ZnSO4·7H2O (P212121) / r²SCAN0 / polycrystalline shear modulus G 11.7 GPa / orientation-averaged Young's modulus 30.7 GPa / isotropic Poisson ratio ν 0.313 / elastic stiffness constant C11 39.8 GPa / elastic stiffness constant C12 22.2 GPa / elastic stiffness constant C13 21.5 GPa
fct iron platinum / DFT-LDA / formation energy from the elements -0.09 eV atom⁻¹; vs experiment: formation enthalpy = -45.9 kJ/mol (give or take 0.02)
hexagonal La2O2S (P-3m1) / r2SCAN meta-GGA / a 4.068 Å / c-axis lattice parameter 6.973 Å; vs experiment: a = 4.04, c = 6.89 Å (Ce2O2S type)
WB4 (P63/mmc) / SCAN / polycrystalline shear modulus G 218 GPa / orientation-averaged Young's modulus 530 GPa / isotropic Poisson ratio ν 0.215 / elastic stiffness constant C11 579 GPa / elastic stiffness constant C12 127 GPa / elastic stiffness constant C13 109 GPa
cubic boron arsenide (F-43m) / HSEsol / elastic stiffness constant C33 302 GPa / elastic stiffness constant C44 164 GPa / elastic stiffness constant C66 164 GPa; vs experiment: C44 = 149 GPa (zinc blende, single crystal, 300 K, picosecond ultrasonics with literature bulk modulus)
sulvanite copper niobium selenide (P-43m) / r²SCAN0 / formation energy from the elements -0.74 eV atom⁻¹
L12 LaPd3 (Pm-3m) / DFT-LDA / formation energy from the elements -0.80 eV atom⁻¹
orpiment (As2S3) (P21/c) / revPBE+D3 / compressional wave velocity v_p 3.92 km/s / shear sound velocity 2.46 km/s / characteristic Debye temperature Θ 283 K; vs experiment: As2S3 (amorphous): longitudinal speed of sound = 2.6 km/s (298 K), transverse speed of sound = 1.49 km/s (290 K), Debye temperature = 165 K (low-temperature limit)
double perovskite barium nickel tungstate / r²SCAN0 (remark: in its own antiferromagnetic order) / total magnetic moment per atom 0.00 μB per atom
rock salt barium selenide / HSE06 hybrid DFT / polycrystalline shear modulus G 22.6 GPa / orientation-averaged Young's modulus 56.7 GPa / isotropic Poisson ratio ν 0.252 / elastic stiffness constant C11 85.3 GPa / elastic stiffness constant C12 14.5 GPa / elastic stiffness constant C13 14.5 GPa
cubic silver tungstate / r²SCAN+D4 / formation energy from the elements -1.41 eV atom⁻¹; vs experiment: Ag2WO4 (phase not stated): formation enthalpy = -221.2 kcal/mol (298 K)
AlB2-type hafnium diboride / RPBE / average volume per atom 10.1 Å3/atom; vs experiment: volume = 9.90 Å³/atom (diffraction)